First-principles data

Crystal, Symmetry, System, Method, Remark, Result, experiment
3C-gallium(III) phosphide(1 1 0) slab, -, 5.8 Å film, GGA-PBEsol, -, conduction band minimum below the vacuum level 5.07 eV, "electron affinity 3.74 eV ((110) face, photoemission ionisation energy less the band gap)"
aluminum indium antimonide Al5InSb6, "P31m, trigonal", -, r²SCAN, doubtful: it includes the strain energy of another functional's geometry, ΔE_f -0.24 eV/atom, -
orthorhombic copper germanium selenide, -, -, GGA-PBEsol, -, lattice parameter along the a axis 3.977 Å; length of lattice vector b 11.67 Å; lattice parameter c 5.486 Å; crystal density 5.697 g/cm^3; mean NN distance 2.374 Å; shortest interatomic contact 2.367 Å, "a = 11.863, b = 3.954, c = 5.485 Å (powder XRD, on the paper's own axes), density 5.57 g/cm³"
hafnium titanium carbide Hf5TiC6, "C2/m, monoclinic", -, GGA-PBEsol, -, lattice parameter along the a axis 10.70 Å; length of lattice vector b 3.229 Å; lattice parameter c 9.126 Å; crystal density 11.79 g/cm^3; mean NN distance 2.258 Å; cell angle beta (conventional cell) 115.3 deg, -